Calculated properties

MgY3C in Pm-3m, cubic, +1% uniaxial deformation along [110]; AM05; volume 24 Å^3/atom
TaRuGe in P-6m2; PBEsol; volume 15 Å^3/atom
rhenium triboride in R-3m, rhombohedral; PBEsol; volume 9 Å^3/atom
Sc3Zr3Ru3CuPt2 in Imm2, orthorhombic; HSE12s; volume 17 Å^3/atom
Y3CoAl3Sn2 in P-62m, hexagonal; MS2; volume 21 Å^3/atom
Ni5PdSn2 in I4/mmm, tetragonal; r2SCAN; volume 13 Å^3/atom
CsSnSb in P3m1, trigonal; r2SCAN; volume 42 Å^3/atom
Hg4ZnSe2Te3 in R3m, -1% biaxial strain in the (11-20) plane; Stillinger-Weber (force field); volume 30 Å^3/atom
TaNb5AsP5 in Imm2; PBEsol; volume 16 Å^3/atom
rock-salt CaO in Fm-3m, +1.6% biaxial strain in the (111) plane; PBEsol; volume 14 Å^3/atom; vs experiment: unstrained CaO (Fm-3m): volume 13.91 Å³/atom (diffraction)
W2IrPt in Cmmm, orthorhombic; vdW-DF-cx; volume 15 Å^3/atom
sudovikovite (platinum diselenide), +0.5% uniaxial deformation along [11-20]; r2SCAN+D3(BJ); volume 21 Å^3/atom; vs experiment: unstrained PtSe2 (P-3m1): volume 20.18 Å³/atom (diffraction)
LiPbNO in R3m; PBEsol; volume 15 Å^3/atom
Al4TeS3 in Cm, monoclinic; r2SCAN+D3(BJ)-ATM; volume 25 Å^3/atom
Ca2Ti2SnO8 in C2/m, monoclinic; HSE06; volume 13 Å^3/atom
Li2MgSnSe2Te2 in C2, monoclinic; PBEsol; volume 28 Å^3/atom
bromine in Fmmm, orthorhombic, P = 2 GPa; r2SCAN+D3(BJ); volume 30 Å^3/atom; vs experiment: Br (Cmce) at ambient pressure: volume 31.89 Å³/atom (5 K, diffraction)
V3Mo2Pd in P4/mmm, tetragonal; PET-MAD-S 1.6 (machine-learned potential); volume 14 Å^3/atom
Na2CuAsS4 in I-42m, tetragonal; HSE06; volume 23 Å^3/atom
α-lithium boron nitride, P = 10 GPa; PET-OMat-S (machine-learned potential); volume 8 Å^3/atom; vs experiment: Li3BN2 (P42/mnm) at ambient pressure: volume 9.45 Å³/atom (diffraction)
AlIn5N6 in R3; r2SCAN; volume 15 Å^3/atom
Be2CdZn2S5 in R3m, rhombohedral, +2% (11-20) biaxial strain; PBEsol; volume 19 Å^3/atom
Cs3RbAu2P2 in Pm, monoclinic, -1.5% (001) biaxial strain; r2SCAN; volume 34 Å^3/atom
TaNb2VC4 in P3m1, trigonal; r2SCAN; volume 12 Å^3/atom